{"formula": "ordered Ge0.75Si0.25", "sg": "P-4m2, tetragonal", "case": "-0.75% strain applied along the [100] axis", "xc": "PET-OMat-S (machine-learned potential)", "volume [A^3/atom]": 22.8}
{"formula": "Ag5Ge2", "sg": "R-3m, rhombohedral", "case": "under biaxial strain of +1% in the (10-10) plane", "xc": "SCAN", "volume [A^3/atom]": 18.1}
{"formula": "SrCo2As2", "sg": "I4/mmm, tetragonal", "xc": "GGA-PBE", "volume [A^3/atom]": 18.4}
{"formula": "SnSi5Ge6", "sg": "Cm, monoclinic", "case": "+1.2% strain applied along the [100] axis", "xc": "PET-OMAD-S (machine-learned potential)", "volume [A^3/atom]": 22.4}
{"formula": "ordered Si0.5Ge0.5O2", "sg": "P21/c, monoclinic", "case": "under biaxial strain of +1.5% in the (001) plane", "xc": "rigid-ion Morse (force field)", "volume [A^3/atom]": 9.0}
{"formula": "1T-HfSe2", "sg": "P-3m1", "xc": "DFT-LDA", "volume [A^3/atom]": 23.1}
{"formula": "α-MoSi2", "sg": "I4/mmm, tetragonal", "case": "under biaxial strain of +2% in the (110) plane", "xc": "GGA-PBE", "volume [A^3/atom]": 14.0, "observed": "unstrained MoSi2 (I4/mmm): volume = 13.42 Å³/atom (diffraction)"}
{"formula": "rhombohedral LaFeO3", "sg": "R-3c, rhombohedral", "case": "spin polarization neglected", "xc": "GGA-PBE", "volume [A^3/atom]": 11.4, "observed": "LaFeO3 (Pnma): volume = 12.11 Å³/atom (diffraction)"}
{"formula": "ordered Sn0.25Ge0.375Si0.375", "sg": "Pm, monoclinic", "case": "under biaxial strain of -2.4% in the (001) plane", "xc": "PET-OMAD-S (machine-learned potential)", "volume [A^3/atom]": 23.6}
{"formula": "gamma-GaSe", "sg": "R3m, rhombohedral", "xc": "optB88-vdW", "volume [A^3/atom]": 26.2, "observed": "GaSe (P63/mmc): volume = 24.24 Å³/atom (diffraction)"}
{"formula": "CoCuSnBi", "sg": "P3m1, trigonal", "xc": "PET-OMat-S (machine-learned potential)", "volume [A^3/atom]": 19.2}
{"formula": "ilmenite-type SnMnO3", "case": "pressurized to 2.5 GPa", "xc": "PET-OMat-S (machine-learned potential)", "volume [A^3/atom]": 12.4, "observed": "SnMnO3 (R-3) at ambient pressure: volume = 12.02 Å³/atom (diffraction)"}